Calculated properties

Task: estimate the PBE result for orthorhombic Ru₃CoSi₈ (No. 65).
Answer: formation energy per atom -0.31 eV atom⁻¹

Task: estimate the CHGNet 0.3.0 (machine-learned potential) result for rhombohedral ordered LiTa₀.₅Nb₀.₅O₃ (No. 148).
Answer: min. optical phonon freq. at Γ (imag. as negative) -46.73 cm-1

Task: estimate the optB88-vdW result for Ca2H2ClBr (P4mm) (-3% biaxial strain in the (001) plane, other dimensions held).
Answer: strain energy per atom 12.48 meV atom⁻¹ and mean biaxial stress (tension positive) -3.984 GPa

Task: estimate the LDA result for LiH (Fm-3m) (+2% uniaxial strain along [111]).
Answer: atomic volume 7.6 Å^3/atom
Experiment gives unstrained LiH (Fm-3m) a volume of 8.45 Å³/atom (diffraction).

Q: What does PBEsol give for trigonal ordered In₀.₅Al₀.₅YN₂ (No. 156) (-1% biaxial strain in the (0001) plane)?
A: The unit cell dimension a is 3.561 Å, the cell parameter along the c axis is 11.12 Å, the ρ is 5.106 g cm⁻³, the mean NN distance is 2.079 Å, the shortest In–X distance (X in the first shell) is 2.165 Å and the distance from indium to the furthest atom in its first coordination sphere is 2.166 Å.

Q: What does r2SCAN give for AuSb2 (Fm-3m)?
A: The atomic volume is 26.6 Å^3/atom.
When it is measured, the volume is 24.57 Å³/atom (diffraction).

Task: estimate the r2SCAN result for rhombohedral IGZO (No. 160).
Answer: atomic volume 11.6 Å^3/atom

Task: estimate the PBEsol result for hexagonal InAg (No. 187) (-2% biaxial strain in the (11-20) plane).
Answer: atomic volume 19.7 Å^3/atom

Task: estimate the revTPSS result for rhombohedral Fe₂LaSrO₆ (No. 155).
Answer: net magnetic moment μ 0.65 μ_B/atom

Q: What does r2SCAN+rVV10 give for MgSn2ZnO4 (Pmmm) (on the lattice of MgCu2ZnO4)?
A: The electronic density of states near the Fermi level (within about 0.2 eV) is 0.295 states/eV per atom.

Q: What does GFN1-xTB (tight binding) give for cubic Si₄Ge₃C (No. 215) (-1.5% biaxial strain in the (001) plane)?
A: The atomic volume is 19.2 Å^3/atom.

Task: estimate the PBEsol result for monoclinic ordered Bi₂Se₁.₅Te₁.₅ (No. 5).
Answer: theoretical min. direct gap 0.494 eV